DFT results

Calculations on 1T-platinum(IV) selenide (-1.5% isotropic strain within the (0001) plane) with PBE+D3(BJ) yield a V/N of 20 A^3/atom. Experimentally, unstrained PtSe2 (P-3m1) has a volume of 20.18 Å³/atom (diffraction).

Calculations on Pb2CaMoO6 (Fm-3m) with revTPSS yield a V/N of 14 A^3/atom.

Calculations on orthorhombic VSi (Amm2) (-1% uniaxial deformation along [001]) with DFT-PBE yield a V/N of 13 A^3/atom.

Calculations on cubic Ca2FeH6 (dicalcium iron hexahydride) (Fm-3m) with DFT-PBEsol yield a V/N of 9 A^3/atom.

With MACE-MPA-0 (machine-learned potential), we obtain for rhombohedral MgTi4O8 (R-3m) a V/N of 12 A^3/atom.

Calculations on trigonal MgZn4O5 (P3m1) (P3m1 chemical order, 20% hetero-pairs) with rigid-ion Morse (force field) yield a V/N of 12 A^3/atom.

Calculations on rhombohedral Al2PAs (R3m) (-1.2% isotropic strain within the (11-20) plane) with DFT-r2SCAN yield a V/N of 21 A^3/atom.

Calculations on rhombohedral MgZnO2 (R3m) with PET-MAD-S 1.6 (machine-learned potential) yield a V/N of 12 A^3/atom.

With DFT-r2SCAN, we obtain for Na2CO3 (C2/m) (-1.5% biaxial strain in the (001) plane) a V/N of 11 A^3/atom. Measurements on unstrained Na2CO3 (C2/m) find a volume of 11.39 Å³/atom (110 K, diffraction).

With DFT-PBEsol, we obtain for beta-trisilicon tetranitride (-2.25% isotropic strain within the (10-10) plane) a V/N of 10 A^3/atom. In experiments on unstrained Si3N4 (P63/m), the volume is 10.39 Å³/atom (150 K, diffraction).

With GFN1-xTB (tight binding), we obtain for CuPt-ordered GaAlAs2 (3 GPa) a V/N of 22 A^3/atom.

With rigid-ion Morse (force field), we obtain for Ge3SiO8 (R-3) (-3% biaxial strain in the (10-10) plane) a V/N of 8 A^3/atom.